Computed values

According to B3PW91, In3Ga2P2Sb3 (No. 160) (+1% uniaxial strain along [0001]) (remark: doubtful: the run may have ended in a false, metastable or unconverged electronic or spin state) has a theoretical band gap of 0.44 eV.
At the DFT-PBEsol level, full-Heusler HfNi2Sn (No. 225) shows a theoretical band gap of 0.00 eV. Experiment gives it a band gap of 0 eV (Heusler, a metal, no gap).
According to optB88-vdW, ZnGaAlSeTe3 (No. 1) has a theoretical band gap of 1.25 eV.
At the DD-PBE0+SOC level, AlIn3S8 (Cm) shows a theoretical band gap of 1.91 eV.
According to WC, ScInY2N4 (scandium indium yttrium nitride) (No. 12) has a theoretical band gap of 0.88 eV.
According to DFT-HSE06, InCuSe2 (indium copper selenide) (No. 166) (on the lattice of YCuSe2) has a theoretical band gap of 0.71 eV. Experiment gives unstrained InCuSe2 (chalcopyrite, I-42d) a band gap of 1.04 eV.
According to DFT-HSE06, MgNiCuZn intermetallic (No. 216) (at 2.5 GPa) has a theoretical band gap of 0.00 eV.
According to DFT-PBEsol, Ti2RhC (titanium rhodium carbide) (No. 194) has a theoretical band gap of 0.00 eV.
According to HISS, Hf2SnS4Te2 (No. 8) has a theoretical band gap of 0.00 eV.
At the MS-B86bl level, Mg4YSc3Ir2 intermetallic (No. 38) shows a theoretical band gap of 0.00 eV.
At the DFT-HSE06 level, Ca2N2F (No. 15) (+1% biaxial strain in the (001) plane) shows a theoretical band gap of 0.00 eV.
According to HSE12s, V3CN2 (Immm) has a theoretical band gap of 0.00 eV.
At the DFT-HSE06 level, Ca4ZnO5 (calcium zinc oxide) (No. 79) (+3.6% shear strain between [001] and [110]) shows a theoretical band gap of 4.84 eV.
At the DFT (LDA) level, Na2TlInCl4 (sodium thallium indium chloride) (No. 10) shows a theoretical band gap of 2.42 eV.
According to DFT-HSE06, LuOsH6 (lutetium osmium hydride) (No. 166) has a theoretical band gap of 0.00 eV.
At the PBEsol+D3(BJ) level, Cd2SCl2 (P-3m1) shows a theoretical band gap of 1.88 eV.
According to HISS, YAgS2 (P2/m) has a theoretical band gap of 3.42 eV.
At the HSEsol+SOC level, Ca2PdAuP2 (calcium palladium gold phosphide) (No. 187) shows a theoretical band gap of 0.00 eV.
At the HISS level, TaVIr2O8 (tantalum vanadium iridium oxide) (No. 71) (+1% biaxial strain in the (001) plane) shows a theoretical band gap of 0.00 eV.
At the DFT-r2SCAN level, K2AuF (potassium gold fluoride) (No. 166) (on the lattice of Rb2AuF) shows a theoretical band gap of 1.96 eV.
According to HLE17, MgZnO2 (magnesium zinc oxide) (No. 115) (-1% biaxial strain in the (001) plane) has a theoretical band gap of 3.24 eV. Experiment gives Mg0.5Zn0.5O (alloy) a band gap of 4.5 eV (film, metastable solid solution).
At the DFT-HSE06 level, PtGeSi (P-62m) shows a theoretical band gap of 0.00 eV.
At the mBEEF level, Sr2Pb4Te5S (No. 12) shows a theoretical band gap of 1.43 eV.
According to DFT-HSE06, ScRhZn4 intermetallic (No. 216) (+1.2% uniaxial strain along [001]) has a theoretical band gap of 0.50 eV.
At the DFT-HSE06 level, Na3AgCl3Br (No. 221) shows a theoretical band gap of 3.32 eV.
According to B3LYP, TaNO (No. 109) (+1.5% biaxial strain in the (001) plane, other dimensions held) has a theoretical band gap of 2.49 eV. In the lab, unstrained TaNO (P21/c) shows a band gap of 2.4 eV.
According to DFT-HSE06, MgZn3O4 (magnesium zinc oxide) (No. 47) has a theoretical band gap of 3.09 eV. In the lab, MgZn3O4 (alloy, P63mc) shows a band gap of 3.83 eV (film, optical absorption).
According to SG4, 2H-Au has a theoretical band gap of 0.00 eV. Experimentally, Au (phase not stated) has a band gap of 0 eV (a metal, no gap).
According to DFT-HSE06, BaSr2Sb2 (barium strontium antimonide) (No. 164) has a theoretical band gap of 0.87 eV.
At the DFT-HSE06 level, ZrRh2Pd intermetallic (No. 123) shows a theoretical band gap of 0.00 eV.
According to PBEsol+U, wurtzite ZnO (No. 186) (-3% biaxial strain in the (10-10) plane, other dimensions held) has a theoretical band gap of 2.12 eV. In the lab, unstrained ZnO (P63mc) shows a band gap of 3.2 eV (300 K).
According to DFT-HSE06, Sc4RhIn intermetallic (No. 123) has a theoretical band gap of 0.00 eV.